DFT results

Within PBE, Mn23B2C4 (Imm2, orthorhombic) is found to have a net magnetization of 0.49 μB per atom.

Within r2SCAN, intermetallic UCoAl (P-62m, hexagonal) ((0001) plane strained biaxially by +0.75%) (remark: doubtful: a reported test of magnetic order or of stability may not show what is said of it) is found to have a maximum local spin moment of 1.837 Bohr magnetons.

Within r2SCAN, MnRh2Cu6 (C2/m) is found to have an atomic volume of 12.3 Å3/atom.

Within PET-OMat-S+D3(BJ) (machine-learned potential), PbCdF4 (P4/mmm) is found to have an atomic volume of 15.4 Å3/atom.

indium gallium aluminum antimonide (InGa3Al4Sb8) (R3m, rhombohedral) was studied in MACE-MPA-0+D3(BJ) (machine-learned potential) (remark: without LO-TO splitting), where its highest Γ-point phonon frequency equals 307 cm⁻¹.

Within HSE06, calcium scandium silver telluride (CaScAgTe3) (Cmcm, orthorhombic) is found to have a calculated E_gap of 0.97 eV.

K2TeAt6 (I4/m, tetragonal) was studied in PBEsol (remark: doubtful), where its hole effective mass mh* harmonically averaged over directions equals 0.390 m₀.

C2H6N10O2 (P-1) (+2% biaxial strain in the (001) plane) was studied in B1WC, where its calculated smallest valence-to-conduction band gap at the same k-point equals 4.738 eV.

Y3CoAl3Si2 (P-62m) was studied in HSE06, where its lowest q = 0 optical phonon frequency ν_opt (minus sign if imaginary) equals 141.1 cm⁻¹.

Mg2Cd2S2SeTe (Amm2, orthorhombic) was studied in mBJ, where its calculated smallest valence-to-conduction band gap at the same k-point equals 2.370 eV.

As measured, ZrS2 (P-3m1) has a formation enthalpy of -135.3 kcal/mol (298 K). ZrS2 (R-3m) was studied in MACE-MPA-0 (machine-learned potential) (remark: doubtful: it includes the strain energy of another functional's geometry), where its ΔHf equals -1.51 eV/atom.

In experiments on CrBiO3 (C2/c), the ordered moment is 2.55 μB (for Cr, by neutron diffraction). chromium bismuth oxide (CrBiO3) (Pm-3m, cubic) was studied in PBEsol, where its electronic density of states near the Fermi level (within about 0.4 eV) equals 0.322 states/eV per atom and its maximum local spin moment equals 2.217 Bohr magnetons.